First-principles data

[TM] Sc₄BS₃ [Cmmm, orthorhombic]: formation enthalpy = -1.68 eV/atom
[hybrid DFT (HSE06)] In₃AlNP₃ [Cm, monoclinic], [001]–[010] shear strain: +3.6%: theoretical smallest direct gap = 0.164 eV
[DFT (PBEsol)] KAgAlGaS₄ [I-4, tetragonal]: formation enthalpy = -0.78 eV/atom
[SevenNet-0 (machine-learned potential)] Ta2WO8 [Cm], +2.25% biaxial strain in the (001) plane: mean atomic volume = 14.8 A^3/atom
[PET-OMat-S (machine-learned potential)] Ba4PI2Br3 [Cm]: bulk modulus K = 12 GPa
[DFT (PBEsol)] RhPdZnAl [P4mm], at 3 GPa: mean atomic volume = 13.2 A^3/atom
[DFT (r2SCAN)] VPd [Pmma]: mean density of states in a window of roughly ±0.2 eV centred on E_F = 1.186 states/eV per atom, average Fermi velocity = 3.002 10⁵ m/s, direction-averaged ω_p = 5.057 eV, direction-averaged resistivity scaling figure of merit (ρ_0λ) = 7.111 10⁻¹⁶ Ω m²
[DFT (PBEsol)] BePb₂Zn₂Te₅ [R3m, rhombohedral]: formation enthalpy = -0.23 eV/atom
[hybrid DFT (HSE06)] La2PdCu [Fm-3m]: theoretical bandgap = 0.00 eV
[PET-OMAD-S (machine-learned potential)] LiHf₂N₃ [P-3m1, trigonal]: elastic constant C44 = 49.16 GPa, Poisson's ratio ν_H in the Hill approximation = 0.242, longitudinal wave velocity of the polycrystalline aggregate = 5.162 km s⁻¹, shear sound speed (polycrystalline) = 3.011 km s⁻¹, Debye temperature from elastic constants = 443.6 K
[DFT (PBEsol)] NaRhSe2 [R-3m]: hole conductivity effective mass (directional harmonic mean) = 1.495 m_0, G_Hill = 28.10 GPa, Hill-averaged Young's modulus = 72.63 GPa, elastic constant C11 = 130.7 GPa, elastic constant C12 = 45.24 GPa
[WC] RaAuTeF [P4/nmm]: conduction-band effective mass = 0.31 m_0
[optB88-vdW] Sn₄P₅N₃ [R3, rhombohedral] (remark: doubtful: it includes the strain energy of another functional's geometry): mixing energy relative to SnN₂ and SnP₂ in the Pa-3 structure = 67.40 meV/atom
[HISS] AgTaCl₆ [R-3, rhombohedral], under 1 GPa pressure (remark: without LO-TO splitting): highest Γ-point phonon frequency = 398 1/cm
[DFT (r2SCAN)] Cs2AuAs [Cmcm], at 8 GPa (remark: without LO-TO splitting): highest Γ-point phonon frequency = 242 1/cm
[DFT (r2SCAN)] AgAlS₂ (silver aluminum disulfide) [P3m1, trigonal], ε_biax = -2.4% in the (11-20) plane: mean atomic volume = 17.8 A^3/atom [lab value: unstrained AgAlS2 (P3m1): volume = 18.14 Å³/atom (diffraction)]